formula	space group	case	functional	remark	result	observed
Hf5ZrN6	P2/m	-0.5% uniaxial strain along [010]	PBEsol	-	mean atomic volume 11.4 Å³ per atom	-
Fe-Co-Pt-Ni compound Fe₃Co₃PtNi₅	Pm, #6	uniaxially strained by -2.4% along [001]	PBEsol	-	largest Co–ligand distance in the first coordination shell 2.606 Å; mean transverse normal strain 0.888 %	-
yttrium scandium aluminum oxide Y₂ScAlO₆	P-6m2, #187	under biaxial strain of -0.5% in the (0001) plane	PBEsol	-	ε⊥ (normal to the (0001) plane) 0.503 %	-
Ag-Cu-Co-Sn compound AgCuCoSn	F-43m, #216	-	PET-OMat-S (machine-learned potential)	-	mean atomic volume 15.5 Å³ per atom	-
SiHfO4	Cmmm	-	PBE	-	theoretical Eg^dir 1.937 eV	-
tin lanthanum titanium oxide SnLa₂TiO₆	R-3, #148	-	r2SCAN	-	theoretical density 6.214 g/cm³; nearest-neighbor distance averaged over all atoms 2.101 Å; lattice parameter along the a axis 6.030 Å; lattice parameter c 13.76 Å; average nearest-neighbor distance at the 6-coordinate Sn site 2.417 Å	-
PtNi₃Ge₂Si₂	Pm, #6	-	PET-OMat-S (machine-learned potential)	-	bulk modulus 145 GPa	-
Pd-Sc-Hg compound Pd₂ScHg	Fm-3m, #225	cell parameters taken from Pd₂AuHg	PBE	doubtful	Fermi velocity averaged over the Fermi surface 5.974 10⁵ m/s	-
SnSiGe	Cm, #8	under biaxial strain of +1.6% in the (100) plane	SevenNet-l3i5 (machine-learned potential)	-	mean atomic volume 26.4 Å³ per atom	-
yttrium scandium indium nitride YSc₂In₂N₅	Imm2, #44	-	PBEsol	-	theoretical Eg^dir 0.938 eV	-
ordered Sn₀.₅Ge₀.₅Si₂N₄	Pm, #6	under biaxial strain of -1% in the (001) plane	PBEsol	-	conduction-band effective mass 0.44 m₀	-
ordered Ge₀.₂₅Si₀.₇₅O₂	Immm, #71	under 2 GPa	MACE-MPA-0 (machine-learned potential)	-	mean atomic volume 8.4 Å³ per atom	-
lead zirconium tin oxide Pb₂ZrSnO₆	P4/mmm, #123	under 16 GPa	r2SCAN	-	lattice parameter along the a axis 4.026 Å; lattice parameter c 7.992 Å; theoretical density 9.235 g/cm³; nearest-neighbor distance averaged over all atoms 2.161 Å; minimum first-shell distance around Pb 2.817 Å; largest Pb–ligand distance in the first coordination shell 2.855 Å	-
hcp Ag	-	-	PBE	-	lattice parameter along the a axis 2.933 Å; lattice parameter c 4.804 Å; theoretical density 10.01 g/cm³; nearest-neighbor distance averaged over all atoms 2.933 Å; minimum first-shell distance around Ag 2.933 Å; largest Ag–ligand distance in the first coordination shell 2.939 Å	a = 2.93, c = 4.79 Å (diffraction); Ag (Fm-3m): density = 10.5 g/cm³ (pure)
Cd₆SSe₂Te₃	P3m1, #156	cell parameters taken from Hg₆SSe₂Te₃	B3LYP	-	theoretical Eg^dir 1.157 eV	-
Fe6GaSn	P4/mmm	-	SevenNet-0 (machine-learned potential)	-	mean atomic volume 13.0 Å³ per atom	-
TiSiO4	Cmmm	-	PBEsol	-	aggregate shear-wave velocity VS 5.934 km s⁻¹; θD^el 939.6 K	-
tantalum niobium nitride Ta₅NbN₆	Cm, #8	uniaxially strained by -2% along [010]	PBE	-	largest N–ligand distance in the first coordination shell 2.175 Å; mean transverse normal strain 0.467 %	-
PrFe2Co3Si3	Cmcm	-	PBE	-	mean atomic volume 14.1 Å³ per atom	-
strontium calcium osmium oxide Sr₂CaOsO₆	Fm-3m, #225	-	PBEsol	-	formation energy per atom -2.30 eV per atom	-
ordered SnS₁.₂₅Se₀.₇₅	-	ultrathin sheet, biaxial in-plane strain ε = +1.2%	HSE06@PBE	-	theoretical Eg^dir 1.837 eV	-
K2CdSe2O6	R-3m	+0.5% biaxial strain in the (0001) plane	PBEsol	-	mean atomic volume 16.3 Å³ per atom	unstrained K2CdSe2O6 (R-3m): volume = 16.14 Å³/atom (298 K, diffraction)
CdCl2-type CoCl₂	-	uniaxially strained by -0.8% along [11-20]	vdW-DF-C09	-	largest atomic spin magnetic moment 2.463 μB; strain energy per atom 0.119 meV/atom; uniaxial tensile stress (negative in compression) -0.298 GPa	unstrained CoCl2 (rhombohedral, R-3m): ordered moment = 3.1 μB (for Co, neutron diffraction)
Zr₃GeO₈	I-42m, #121	uniaxially strained by +0.5% along [100]	SevenNet-l3i5+D3(BJ) (machine-learned potential)	-	strain energy per atom 0.149 meV/atom; uniaxial tensile stress (negative in compression) 0.942 GPa	-
Pb2TiSnO6	Pmm2	+2.25% shear strain between [100] and [001]	PBEsol	doubtful	conduction-band effective mass 0.68 m₀	-
HfSnO4	Cmmm	+0.5% biaxial strain in the (001) plane	HSE06	-	theoretical Eg 4.04 eV	-
HfSSe	P3m1, #156	under biaxial strain of +2% in the (0001) plane	PBE+D3(BJ)	-	mean atomic volume 23.6 Å³ per atom	-
rock-salt ScSe	Fm-3m	-	MACE-MPA-0 (machine-learned potential)	-	bulk modulus 72 GPa	-
Pb3S2Se	P31m	-	LDA	-	conduction-band effective mass 0.24 m₀	-
Pd-Fe compound Pd₃Fe	Fm-3m, #225	-	MEAM (force field)	-	lowest ω_opt(Γ) (< 0 if imaginary) -106.0 cm⁻¹	-
WSeTe	-	sheet	HSE06	-	theoretical Eg^dir 2.017 eV	-
scandium gallium aluminum oxide ScGa₂AlO₆	R3, #146	under biaxial strain of -3% in the (0001) plane	MACE-MPA-0 (machine-learned potential)	-	strain energy per atom 25.13 meV/atom; average in-plane normal stress (+ tensile, − compressive) -13.88 GPa	-